{"formula": "Gd2Mo3O12", "sg": "C2/c", "xc": "r2SCAN", "remark": "the magnetic order is undecided", "site magnetic moment (max.) [μB]": 6.88, "magnetisation μ0M [T]": 0.70, "energy gain of the FM state over the most stable alternative spin configuration [meV per magnetic atom]": 0.0}
{"formula": "Co2Pt3O8", "sg": "P4332", "xc": "r2SCAN", "site magnetic moment (max.) [μB]": 2.34, "magnetisation μ0M [T]": 0.00, "energy gain of the FM state over the most stable alternative spin configuration [meV per magnetic atom]": -12}
{"formula": "trigonal Y3CN", "sg": "P3m1, #156", "xc": "r2SCAN", "remark": "the magnetic order is undecided", "site magnetic moment (max.) [μB]": 0.03, "magnetisation μ0M [T]": 0.04, "absolute DOS spin polarization at EF [%]": 24}
{"formula": "cubic intermetallic MgCo2", "sg": "Fd-3m, #227", "xc": "r2SCAN", "site magnetic moment (max.) [μB]": 1.83, "magnetisation μ0M [T]": 0.94, "absolute DOS spin polarization at EF [%]": 59, "energy gain of the FM state over the most stable alternative spin configuration [meV per magnetic atom]": 123}
{"formula": "orthorhombic vanadium fluoride VF2", "sg": "Pmn2_1, #31", "xc": "r²SCAN+U", "remark": "the magnetic order is undecided", "site magnetic moment (max.) [μB]": 2.28, "magnetisation μ0M [T]": 0.00, "energy gain of the FM state over the most stable alternative spin configuration [meV per magnetic atom]": -5}
{"formula": "orthorhombic Ta2O3F3", "sg": "Pmmm, #47", "xc": "r2SCAN", "remark": "the magnetic order is undecided", "site magnetic moment (max.) [μB]": 0.05, "magnetisation μ0M [T]": 0.02, "absolute DOS spin polarization at EF [%]": 2, "energy gain of the FM state over the most stable alternative spin configuration [meV per magnetic atom]": 0.4}
{"formula": "CsFeO2", "sg": "I-42d", "lab value": "CsFeO2 (Pbca): ordered moment 3.9 μB (for Fe, neutron powder diffraction)", "xc": "r²SCAN+U", "site magnetic moment (max.) [μB]": 3.67, "magnetisation μ0M [T]": 0.00, "energy gain of the FM state over the most stable alternative spin configuration [meV per magnetic atom]": -344}
{"formula": "NiMn2GaO6", "sg": "P1", "xc": "r²SCANh", "remark": "the magnetic order is undecided", "site magnetic moment (max.) [μB]": 3.30, "magnetisation μ0M [T]": 0.61, "energy gain of the FM state over the most stable alternative spin configuration [meV per magnetic atom]": -25}
{"formula": "monoclinic bismuth iron chromium oxide Bi2FeCrO6", "sg": "P2_1, #4", "xc": "r2SCAN", "site magnetic moment (max.) [μB]": 3.80, "magnetisation μ0M [T]": 0.00, "energy gain of the FM state over the most stable alternative spin configuration [meV per magnetic atom]": -87}
{"formula": "TaFe2Ru9Ga2Al4", "sg": "C2/m", "xc": "r2SCAN", "site magnetic moment (max.) [μB]": 3.01, "magnetisation μ0M [T]": 0.00, "absolute DOS spin polarization at EF [%]": 0.00, "energy gain of the FM state over the most stable alternative spin configuration [meV per magnetic atom]": -43}
{"formula": "Nb2VO4", "sg": "Pnnm", "xc": "r²SCAN+U", "site magnetic moment (max.) [μB]": 2.16, "energy gain of the FM state over the most stable alternative spin configuration [meV per magnetic atom]": -157.6}
{"formula": "Ni4In7SnO16", "sg": "P2/m", "xc": "r²SCANh", "remark": "the magnetic order is undecided", "site magnetic moment (max.) [μB]": 1.70, "magnetisation μ0M [T]": 0.00, "energy gain of the FM state over the most stable alternative spin configuration [meV per magnetic atom]": -9}